At the DFT (LDA) level, tetragonal calcium tungstate (CaWO4) (I41/a) shows a calculated largest energy gap near the Fermi level of 4.147 eV and a calculated HOMO-LUMO energy gap ΔE_HL of 4.147 eV.

At the r²SCAN+rVV10 level, In2Te5 (P1) shows a calculated largest energy gap near the Fermi level of 1.083 eV and a calculated HOMO-LUMO energy gap ΔE_HL of 1.083 eV.

At the DFT (LDA) level, B_P (q = 0) in orthorhombic B4P2AsSb (Pmm2) (calculated in a cell of 32 atoms) shows a calculated largest energy gap near the Fermi level of 0.438 eV and a calculated HOMO-LUMO energy gap ΔE_HL of 0.000 eV.

According to DFT-HSE06, P_Se in triclinic Mo2SSeTe2 (P1) (1 of 6 replaced) has a calculated largest energy gap near the Fermi level of 0.757 eV and a calculated HOMO-LUMO energy gap ΔE_HL of 0.000 eV.

According to DFT-HSE06, S_O (3-fold site) in benitoite-type BaSi4O9 (1 of 18 replaced) has a calculated largest energy gap near the Fermi level of 5.262 eV and a calculated HOMO-LUMO energy gap ΔE_HL of 5.262 eV.

According to DFT-PBEsol, Sn2TiO4 (P42/mbc) has a calculated largest energy gap near the Fermi level of 1.035 eV and a calculated HOMO-LUMO energy gap ΔE_HL of 1.035 eV. In experiments on it, the optical gap is 1.5 eV (roughly, the onset of the photovoltage, at an unstated temperature, by surface photovoltage spectroscopy, on a powder).

According to TPSSh, 2H-tin disulfide has a calculated largest energy gap near the Fermi level of 2.130 eV and a calculated HOMO-LUMO energy gap ΔE_HL of 2.130 eV. As measured, it has a band gap of 2.22 eV (hexagonal, 300 K).

According to ωB97X, S_O (5-fold site) in 6H-Ba4Ta2O9 (P63/m) (1 of 18 replaced) has a calculated largest energy gap near the Fermi level of 9.236 eV and a calculated HOMO-LUMO energy gap ΔE_HL of 9.236 eV.

According to DFT-HSE06, trigonal MgMnTeO6 (P312) (remark: not the ground state) has a calculated largest energy gap near the Fermi level of 3.830 eV, a calculated HOMO-LUMO energy gap ΔE_HL of 3.830 eV and a highest spin moment of any atom of 2.742 μB.

According to HISS, v_V (q = 0) (site 1 of 2) in triclinic Na2SVO4F3 (P-1) (calculated in a cell of 44 atoms) has a calculated largest energy gap near the Fermi level of 3.252 eV, a calculated HOMO-LUMO energy gap ΔE_HL of 3.252 eV, a total magnetic moment per cell of 3 μB and a highest spin moment of any atom of 0.842 μB.

At the DFT-PBEsol level, Nb_Cd in cubic cadmium telluride (6.25% Nb doping) (remark: doubtful: the moment doesn't fit the electron count, so bands are partly filled on this k-mesh) shows a calculated largest energy gap near the Fermi level of 0.767 eV and a calculated HOMO-LUMO energy gap ΔE_HL of 0.000 eV. In the lab, undoped CdTe (F-43m) shows a band gap of 1.5 eV (single crystal, 300 K, photoacoustic absorption edge).

According to DFT-HSE06, stannite Cu2HgGeS4 has a calculated largest energy gap near the Fermi level of 1.122 eV and a calculated HOMO-LUMO energy gap ΔE_HL of 1.122 eV. In experiments on Cu2HgGeS4 (high-temperature orthorhombic, Pmn21), the band gap is 1.6 eV.